DFT results

Crystal & Space group & Case & Theory & Remark & Result & measured \\
\hline
Al1 B1 Sb2 & #160 & - & optB86b-vdW & - & D(E) averaged from about 0.2 eV below to about 0.2 eV above EF 0.065 states/eV per atom & - \\
WAu5 & Cmmm & - & TM & - & average volume per atom 16.9 Å^3/atom & - \\
Bi1 In1 Ni2 & #99 & - & r²SCAN & - & lowest optical-branch frequency at the BZ center (negative for an imaginary mode) 56.47 cm^-1 & - \\
Co5Ni2Si2Ge2 & P3m1 & - & PET-OMat-S (machine-learned potential) & - & lowest optical-branch frequency at the BZ center (negative for an imaginary mode) 75.61 cm^-1 & - \\
Al1 Cr1 & #227 & biaxially strained by +1.5% in the (110) plane & DFT-LDA & - & maximum atom-resolved spin moment 0.472 Bohr magnetons; elastic strain energy 3.897 meV atom⁻¹; average in-plane normal stress (+ tensile, − compressive) 3.304 GPa & - \\
MnPt3O6 & Cmmm & - & SOGGA & not the ground state & D(E) averaged from about 0.2 eV below to about 0.2 eV above EF 0.220 states/eV per atom; spin polarization P close to the Fermi level -6.07 %; maximum atom-resolved spin moment 4.331 Bohr magnetons & - \\
Ge3 Sr1 Te4 & #6 & - & revTPSS & doubtful & me* 0.25 m_0 & - \\
Hf7 N4 Ta1 & #156 & in the TaNb₇N₄ lattice & r²SCAN & - & D(E) averaged from about 0.4 eV below to about 0.4 eV above EF 0.521 states/eV per atom & - \\
C2 N4 Sn1 & #224 & - & WC & - & formation energy from the elements 0.46 eV per atom & - \\
Co5 Fe2 Ni5 & #12 & biaxially strained by +0.5% in the (010) plane & HSE & - & net magnetization 1.65 μ_B/atom & - \\
Hf4 La1 O14 Y3 & #166 & (0001) plane strained biaxially by -1.5%, remaining dimensions unchanged & GGA-PBEsol & doubtful & mh* (harmonic average over directions) 0.753 m_0 & - \\
Al4 Pd5 Y1 & #123 & - & HISS & - & calculated band gap 0.00 eV & - \\
Co7 Mo2 Nb4 & #160 & - & GGA-PBEsol & - & D(E) averaged from about 0.4 eV below to about 0.4 eV above EF 1.250 states/eV per atom; spin polarization P close to the Fermi level -3.21 %; maximum atom-resolved spin moment 0.717 Bohr magnetons & - \\
Lu2 O1 S2 & #14 & - & GGA-PBEsol & - & average volume per atom 17.7 Å^3/atom & - \\
In5 Pd1 & #123 & - & GGA-PBEsol & without LO-TO splitting & maximum zone-center phonon frequency (no LO-TO splitting) 159 cm^-1 & - \\
Ag1 Cu4 Ir3 & #8 & biaxially strained by +1% in the (001) plane & PET-OMAD-S (machine-learned potential) & - & elastic strain energy 2.635 meV atom⁻¹; average in-plane normal stress (+ tensile, − compressive) 3.105 GPa & - \\
Pd3 Se2 & #155 & - & rev-vdW-DF2 & - & bulk modulus K 95 GPa & - \\
C2 Hf1 N2 W3 & #12 & - & HSE & - & calculated band gap 0.00 eV & - \\
Ga1 In7 S4 Se4 & #156 & -0.75% uniaxial deformation along [0001] & HSE06+D3 & - & calculated minimum vertical band gap 1.412 eV & - \\
Ag1 Fe1 O4 & #82 & biaxially strained by -0.8% in the (100) plane & GGA-PBEsol & - & D(E) averaged from about 0.2 eV below to about 0.2 eV above EF 0.542 states/eV per atom; spin polarization P close to the Fermi level 78.95 %; maximum atom-resolved spin moment 0.703 Bohr magnetons; elastic strain energy 0.303 meV atom⁻¹; average in-plane normal stress (+ tensile, − compressive) -0.467 GPa & - \\
Ag1 F3 Li2 & #164 & under an applied pressure of 4.5 GPa & GGA-PBEsol & doubtful & mh* (harmonic average over directions) 2.425 m_0 & - \\
C8H8N4O2 & P21/c & at 1.5 GPa & rVV10 & - & average volume per atom 8.2 Å^3/atom & C8H8N4O2 (P21/c) at ambient pressure: volume 8.95 Å³/atom (100 K, diffraction) \\
Hf1 N6 W1 Zr4 & #12 & - & PET-OMat-S (machine-learned potential) & without LO-TO splitting & maximum zone-center phonon frequency (no LO-TO splitting) 706 cm^-1 & - \\
O6 Pb2 Ti1 Zr1 & #25 & biaxially strained by +1.5% in the (001) plane & GGA-PBEsol & - & distance from Zr to its farthest first-shell neighbor 2.208 angstrom; strain perpendicular to the (001) plane -1.938 % & - \\